DFT results

Crystal & Symmetry & Case & Functional & Remark & Highest Γ-point phonon frequency [cm^-1] & measured \\
\hline
triclinic C14H16Cu2N8S4 & P-1, no. 2 & at 0.5 GPa & rVV10 & without LO-TO splitting & 3471 & - \\
SrGe2Te3 & Immm & - & DFT-PBEsol & without LO-TO splitting & 192 & - \\
Ba3As2Sb & P-62m & - & DFT-PBEsol & without LO-TO splitting & 198 & - \\
rhombohedral Hf2LaNaO6 & R3, no. 146 & - & SevenNet-0+D3(BJ) (machine-learned potential) & without LO-TO splitting & 797 & - \\
tetragonal Cd2Cu9Ge & P4/mmm, no. 123 & - & MACE-MPA-0 (machine-learned potential) & without LO-TO splitting & 202 & - \\
tetragonal NiCoFe2 & P4/mmm, no. 123 & - & MACE-MPA-0 (machine-learned potential) & without LO-TO splitting & 248 & - \\
rhombohedral MoTa2TiO6 & R3, no. 146 & - & MACE-MPA-0 (machine-learned potential) & doubtful: it relaxed to a cell whose proportions differ from the given one's by over 8%; without LO-TO splitting & 604 & - \\
trigonal Sn3Ge2Si & P3m1, no. 156 & - & MACE-MPA-0 (machine-learned potential) & without LO-TO splitting & 313 & - \\
monoclinic Cu4KRbCl4I2 & Pm, no. 6 & - & PET-MAD-S 1.6 (machine-learned potential) & without LO-TO splitting & 244 & - \\
orthorhombic Ta2CuO6 & Cmmm, no. 65 & - & SevenNet-l3i5 (machine-learned potential) & without LO-TO splitting & 850 & - \\
gray As & R-3m, no. 166 & - & DFT (LDA) & without LO-TO splitting & 236 & highest zone-centre phonon 256 cm⁻¹ (at room temperature, by Raman spectroscopy, on a single crystal) \\
monoclinic Sn2AuNi3Sb & Cm, no. 8 & - & DFT-PBEsol & without LO-TO splitting & 239 & - \\